Simulation summary

formula, space group, case, method, remark, result, expt.
BiGaIn2O6, "R3, rhombohedral", -, MACE-MPA-0+D3(BJ) (machine-learned potential), -, lowest q = 0 optical phonon frequency ν_opt (minus sign if imaginary) 108.9 cm-1, -
YP, Fm-3m, -, PW91, -, electronic density of states near the Fermi level (within about 0.2 eV) 0.104 states/eV per atom, -
Ga3NPAs, P3m1, on the lattice of Al3NPAs, PBEsol, -, calculated energy gap 0.00 eV, -
HfW, "R-3m, rhombohedral", -, MACE-MPA-0 (machine-learned potential), -, relative total energy (P4/mmm phase taken as zero) 26.67 meV/atom, -
As4Ga3In, "Amm2, orthorhombic", "+4.5% biaxial strain in the (001) plane, other dimensions held", GFN1-xTB (tight binding), without LO-TO splitting, highest-frequency Γ mode without LO–TO splitting 204 cm-1, -
tin disulfide, "I-42d, tetragonal", -, r²SCAN+D3(BJ), doubtful: it includes the strain energy of another functional's geometry, total energy relative to the octahedrally coordinated 1T polytype 101.4 meV/atom, -
rhombohedral germanium telluride, -, -, PBE, -, a 4.226 angstrom; lattice parameter c 10.90 angstrom; theoretical density 5.914 g/cm3; mean distance to the closest neighbouring atom 2.853 angstrom, "a = 4.156, c = 10.663 Å (rhombohedral), density 6.19 g/cm³ (rhombohedral)"
SnPt2TeS2Se3, -, sheet, PBE, doubtful, E_vac − E_VBM 5.76 eV, -
HfS3SeW, "P3m1, trigonal", -, PBE, doubtful: it includes the strain energy of another functional's geometry, ΔH_f -0.93 eV per atom, -
FeMo, "Cmme, orthorhombic", +2% uniaxial strain along [100], LDA, -, electronic density of states near the Fermi level (within about 0.2 eV) 0.800 states/eV per atom; spin polarisation near the Fermi level -7.09 %; maximum spin magnetic moment on a single atom 2.146 μ_B, -
BrCuLuN, "P3m1, trigonal", -, HSE06+D3(BJ), -, calculated energy gap 3.21 eV, -
CrO8Sr4Ta, "Cmmm, orthorhombic", -, PBE+U, -, average volume per atom 14.4 Å^3/atom, -
Mg4O8SiTi, "F-43m, cubic", -, PBEsol, -, ε_s 8.9, -
Al2AsP, "Cm, monoclinic", +0.8% biaxial strain in the (001) plane, PBE, -, a 6.938 angstrom; unit-cell edge length b 12.02 angstrom; lattice parameter c 6.864 angstrom; theoretical density 2.954 g/cm3; mean distance to the closest neighbouring atom 2.418 angstrom; minimum first-shell distance around P 2.394 angstrom, -
Bi2NaSb2Sc, "Pm, monoclinic", -, PBEsol, doubtful, total DOS at the Fermi energy 0.487 states/eV per atom, -
HfZrSe2Te2, -, "sheet, +3.6% biaxial strain in its plane", LDA, doubtful, electron work function 4.96 eV, -
O5SnW, "Pmc21, orthorhombic", +1% uniaxial strain along [001], MACE-MPA-0 (machine-learned potential), -, "strain energy E_s 0.185 meV/atom; σ (uniaxial, tension positive) 0.353 GPa", -
sodium zinc orthosilicate, "Pc, monoclinic", -1.2% biaxial strain in the (001) plane, PBE, -, average volume per atom 12.9 Å^3/atom, unstrained Na2ZnSiO4 (Pc): volume 12.51 Å³/atom (diffraction)
MoN2W, "P3m1, trigonal", -, PET-OMAD-S (machine-learned potential), -, average volume per atom 9.9 Å^3/atom, -
C3GeSi3Sn, "R3m, rhombohedral", +1% uniaxial strain along [1-100], PBEsol, -, a 3.358 angstrom; lattice parameter c 34.47 angstrom; theoretical density 4.640 g/cm3; mean distance to the closest neighbouring atom 1.982 angstrom; minimum first-shell distance around Sn 2.105 angstrom; maximum distance from Sn to its first-shell neighbors 2.228 angstrom, -
Al2GaO6Sc, "R3, rhombohedral", +4.5% biaxial strain in the (0001) plane, PBE, -, lowest q = 0 optical phonon frequency ν_opt (minus sign if imaginary) 170.6 cm-1, -
N3TaZr2, "I4/mmm, tetragonal", -, revTPSS, -, electronic density of states near the Fermi level (within about 0.2 eV) 0.351 states/eV per atom, -
Mg2O3Zn, "P-6m2, hexagonal", -1% biaxial strain in the (0001) plane, r²SCAN, -, hole effective mass (harmonic mean over directions) 1.837 mₑ; strain energy E_s 1.930 meV/atom; average in-plane stress (tensile positive) -2.778 GPa, -
LuNiZn, Pnma, -, PBE, -, a 6.652 angstrom; unit-cell edge length b 3.862 angstrom; lattice parameter c 7.908 angstrom, -
PbSi5Sn2, "Cm, monoclinic", -, PBEsol, -, electronic density of states near the Fermi level (within about 0.2 eV) 0.080 states/eV per atom, -
BaO6PbZr2, "Pmm2, orthorhombic", -0.5% uniaxial strain along [001], PET-OMat-S (machine-learned potential), -, average volume per atom 15.0 Å^3/atom, -
GaInTe2, "I222, orthorhombic", -, LDA, -, average volume per atom 27.3 Å^3/atom, -
AlAs6In5, "Cm, monoclinic", -, r²SCAN, -, minimum first-shell distance around In 2.615 angstrom; maximum distance from In to its first-shell neighbors 2.682 angstrom, -
Al5Sn2, "I4/mmm, tetragonal", -, r²SCAN+rVV10, -, electronic density of states near the Fermi level (within about 0.2 eV) 0.411 states/eV per atom, -
Sr3HfTi2O9, P4/mmm, at 7.5 GPa, PBEsol, -, CBM effective mass 0.58 mₑ, -
Ge9Si, "I-4m2, tetragonal", "+2.4% biaxial strain in the (001) plane, other dimensions held", r²SCAN, -, strain energy E_s 12.79 meV/atom; average in-plane stress (tensile positive) 3.873 GPa, -
AsBaFe2P, "I4mm, tetragonal", +1.2% uniaxial strain along [110], r²SCAN, -, "electronic density of states near the Fermi level (within about 0.2 eV) 0.548 states/eV per atom; strain energy E_s 1.265 meV/atom; σ (uniaxial, tension positive) 1.925 GPa", -